| Compound | Space group | Functional | Result | experimental value |
|---|---|---|---|---|
| hexagonal ruthenium monosilicide | P$\bar{6}$m2, #187 | SevenNet-l3i5 (machine-learned potential) | enthalpy of formation -0.57 eV/atom | RuSi (phase not stated): formation enthalpy -67 kJ/mol (298 K) |
| C15 V$_2$Zr | - | SevenNet-l3i5 (machine-learned potential) | atomic volume 16.6 Å^3/atom | volume 17.15 Å³/atom (diffraction) |